{"formula": "CaAuGaAl2", "sg": "I4mm, tetragonal", "xc": "DFT-PBEsol", "N(E) within ~0.2 eV of EF [states/eV per atom]": 0.327, "intraband plasma frequency ωp (isotropic average) [eV]": 5.468, "intraband plasma frequency ωp (E ∥ ab) [eV]": 5.379, "c-axis Drude plasma frequency [eV]": 5.643, "orientation-averaged ρλ product [10⁻¹⁶ Ω m²]": 14.08, "product of resistivity and electron mean free path in the ab plane [10⁻¹⁶ Ω m²]": 14.54}
{"formula": "Mg4RhCu", "sg": "I422, tetragonal", "xc": "revTPSS", "N(E) within ~0.2 eV of EF [states/eV per atom]": 0.240}
{"formula": "LaGd3Y4Bi4", "sg": "C2/m, monoclinic", "xc": "SevenNet-0 (machine-learned potential)", "formation energy per atom [eV atom⁻¹]": -0.66}
{"formula": "AlIn3O6", "sg": "R3", "xc": "DFT-r2SCAN", "frequency of the lowest Γ-point optical mode (negative values denote imaginary frequencies) [cm⁻¹]": 138.3, "mean electronic dielectric constant ε∞": 4.131, "directionally averaged long-wavelength refractive index": 2.033, "ne − no": -0.055}
{"formula": "ordered Cd0.25Hg0.25Zn0.5Se", "sg": "P3m1, trigonal", "xc": "DFT-PBEsol", "elastic stiffness constant C44 [GPa]": 15.65, "Poisson's ratio (Hill)": 0.349, "polycrystalline longitudinal sound velocity [km s⁻¹]": 3.612, "speed of sound (shear waves, polycrystal) [km s⁻¹]": 1.738, "ΘD (elastic) [K]": 198.1}
{"formula": "ordered Na0.5Li0.5BeSb", "sg": "P-3m1, trigonal", "xc": "DFT-PBEsol", "electron effective mass [m_e]": 0.35}
{"formula": "tungsten disilicide", "sg": "Fddd, orthorhombic", "xc": "DFT-PBEsol", "calculated density [g/cm3]": 9.968, "avg. NN distance rNN [Å]": 2.580, "unit-cell edge length a [Å]": 4.558, "lattice parameter b [Å]": 7.881, "lattice parameter c [Å]": 8.906, "avg. NN distance at the W site (10 neighbors) [Å]": 2.614, "experiment": "WSi2 (I4/mmm): density = 9.86 g/cm³"}
{"formula": "Ca2Y2AgAuTe6", "sg": "Amm2, orthorhombic", "case": "biaxial ε∥ = +2%, (001) plane", "xc": "DFT-HSE06", "computed bandgap energy [eV]": 1.42}
{"formula": "magnesium boron nitride", "sg": "P4/mmm, tetragonal", "case": "uniaxially strained by +2% along [001]", "xc": "vdW-DF3-opt1", "volume [Å³ per atom]": 10.8, "experiment": "unstrained Mg3BN3 (P63/mmc): volume = 12.46 Å³/atom (diffraction)"}
{"formula": "ordered Zn0.25Cd0.75Se", "sg": "P-43m, cubic", "xc": "DFT-PBEsol", "maximum zone-centre vibrational frequency of the computational cell [cm⁻¹]": 213.5}
{"formula": "Cu3Ag3Al2", "sg": "P-62m, hexagonal", "xc": "PET-OMAD-S (machine-learned potential)", "remark": "without LO-TO splitting", "highest Γ-point phonon frequency [cm⁻¹]": 306}
{"formula": "ordered Hf0.75Ti0.25C", "sg": "I4/mmm, tetragonal", "xc": "WC", "computed bandgap energy [eV]": 0.00}
{"formula": "rubidium hexabromostannate", "sg": "I4/m, tetragonal", "xc": "DFT-PBEsol", "formation energy per atom [eV atom⁻¹]": -1.36}
{"formula": "ordered In0.25Al0.75As", "sg": "Amm2, orthorhombic", "xc": "DFT-r2SCAN", "volume [Å³ per atom]": 24.2}
{"formula": "TeOF2", "sg": "Pca21", "xc": "PET-OMAD-S+D3(BJ) (machine-learned potential)", "frequency of the lowest Γ-point optical mode (negative values denote imaginary frequencies) [cm⁻¹]": 48.53}
{"formula": "LaYTa2O8", "sg": "C2, monoclinic", "xc": "DFT-PBEsol", "frequency of the lowest Γ-point optical mode (negative values denote imaginary frequencies) [cm⁻¹]": 109.5, "mean electronic dielectric constant ε∞": 4.732, "directionally averaged long-wavelength refractive index": 2.175}
{"formula": "CaAg2Ge2", "sg": "I4/mmm, tetragonal", "case": "[110] axis strained by +2%, remaining dimensions unchanged", "xc": "DFT-HSE06", "N(E) within ~0.2 eV of EF [states/eV per atom]": 0.266, "elastic strain energy [meV atom⁻¹]": 2.172, "stress along the uniaxial loading direction (positive for tension) [GPa]": 1.752}
{"formula": "BaPd2", "sg": "P6/mmm, hexagonal", "xc": "DFT (LDA)", "remark": "without LO-TO splitting", "highest Γ-point phonon frequency [cm⁻¹]": 229}
{"formula": "Sc2AlN3", "sg": "Pmmm", "xc": "DFT-PBEsol", "remark": "without LO-TO splitting", "highest Γ-point phonon frequency [cm⁻¹]": 730}
{"formula": "NbTi2CN2", "sg": "Amm2", "xc": "HISS+SOC", "N(E) within ~0.2 eV of EF [states/eV per atom]": 0.301}
{"formula": "ordered CaGeTe0.5Se1.5", "sg": "Pm, monoclinic", "xc": "DFT-r2SCAN", "volume [Å³ per atom]": 26.3}
{"formula": "ZnTiTeO6", "sg": "P312, trigonal", "xc": "DFT-HSE06", "computed min. direct gap [eV]": 3.885}
{"formula": "Sb4AlNAs4", "sg": "I-4, tetragonal", "xc": "DFT (LDA)", "frequency of the lowest Γ-point optical mode (negative values denote imaginary frequencies) [cm⁻¹]": 52.55}
{"formula": "magnesium molybdate", "sg": "C2/c, monoclinic", "xc": "DFT-HSE06", "computed min. direct gap [eV]": 4.420, "hole eff. mass (directional harmonic avg.) [m_e]": 1.405, "experiment": "MgMoO4 (C2/m): band gap = 4.97 eV (single crystal, optical absorption edge)"}